## calcite-type ScBO3 (R-3c)
DFT-PBE results
volume: 10 Å³ per atom
experimental value: volume 9.93 Å³/atom (diffraction)

## rock salt CdO, at 3 GPa
DFT-PBEsol results
remark: doubtful
density of states within about 0.2 eV of the Fermi level: 0.042 states/eV per atom

## ordered SnSe0.5Te0.5, sheet
HSE06@PBE results
remark: doubtful: the k-points may have missed a band edge, or a crossing of bands
electron affinity: 3.3 eV

## CoCuAg2 (P4/mmm)
DFT-PBEsol results
energy of formation: 0.3 eV per atom

## Mg2HgZnO4 (P4mm)
MACE-MPA-0 (machine-learned potential) results
remark: without LO-TO splitting
top optical phonon: 524 cm⁻¹

## SnPbSi6 (P-42m)
DFT-PBEsol results
energy of formation: 0.2 eV per atom

## Sr2PdO3 (Immm)
DFT (LDA) results
energy of formation: -2.5 eV per atom

## IrCo3Si4 (R3), +1% uniaxial strain along [0001]
PW91 results
calculated band gap: 0.0 eV

## NiFe (P4/nmm), +2% biaxial strain in the (110) plane
DFT-PBE results
lattice constant a: 2.483 Å
lattice constant c: 7.418 Å
density: 8.328 g/cm³
mean distance to the nearest neighbour: 2.483 Å
shortest distance from Fe to its first shell of neighbours: 2.483 Å
longest distance from Fe to its first shell of neighbours: 2.653 Å
experimental value: unstrained NiFe (tetrataenite, P4/mmm): density 8.28 g/cm³

## RuZrTiN3 (P3m1)
DFT-PBEsol results
density of states within about 0.2 eV of the Fermi level: 0.387 states/eV per atom

## Fe5NiO8 (R-3m), -0.5% biaxial strain in the (0001) plane
DFT-PBE results
remark: not the ground state
strain normal to the (0001) plane: 0.408 %

## ZnSnS2 (P-6m2), at 1.5 GPa
rev-vdW-DF2 results
lattice constant a: 3.808 Å
lattice constant c: 16.43 Å
density: 3.997 g/cm³
mean distance to the nearest neighbour: 2.426 Å
shortest distance from Zn to its first shell of neighbours: 2.226 Å
longest distance from Zn to its first shell of neighbours: 2.226 Å

## MgNi2P (Pnma)
DFT-PBE results
energy of formation: -0.6 eV per atom

## TaWMo2As4 (Pmm2)
DFT (r2SCAN) results
density: 10.78 g/cm³
mean distance to the nearest neighbour: 2.560 Å
lattice constant a: 3.358 Å
lattice constant b: 6.735 Å
lattice constant c: 5.834 Å
mean distance from the As site to its 6 nearest neighbours: 2.570 Å

## Nb4S3Te5 (Pm)
r2SCAN+D3(BJ) results
density of states within about 0.4 eV of the Fermi level: 0.533 states/eV per atom

## CoZnCr4O8 (F-43m)
hybrid DFT (HSE06) results
calculated band gap: 4.2 eV

## W2Mo (P-3m1), +0.75% biaxial strain in the (0001) plane
PET-MAD-S 1.6 (machine-learned potential) results
remark: without LO-TO splitting
top optical phonon: 198 cm⁻¹

## Fe3Ag2Co3Ga2 (P4mm)
MACE-MPA-0 (machine-learned potential) results
volume: 14 Å³ per atom

## NbSeTe, sheet, +2% biaxial strain in its plane
DFT-PBEsol results
work function: 5.2 eV

## AgAlS2 (R3m)
DFT-PBEsol results
lowest optical phonon at the zone centre (negative if imaginary): 12.52 cm⁻¹

## In2Sb2S3Te2Se, sheet, on the lattice of Bi2Sb2S3Te2Se
DFT-PBEsol results
mean electron mass: 0.18 electron masses

## Li2NbAsO6 (R3), +3% uniaxial strain along [0001]
DFT-PBEsol results
lattice constant a: 5.042 Å
lattice constant c: 14.39 Å
density: 4.365 g/cm³
mean distance to the nearest neighbour: 1.909 Å
shortest distance from Nb to its first shell of neighbours: 1.916 Å
longest distance from Nb to its first shell of neighbours: 2.079 Å

## Zn2NCl (P3m1)
hybrid DFT (HSE06) results
calculated band gap: 1.2 eV
experimental value: Zn2NCl (Pna21): band gap 3.21 eV

## RbKCa2F6 (Fm-3m), +3% uniaxial strain along [001], other dimensions held
HSE06@PBE results
calculated band gap: 8.4 eV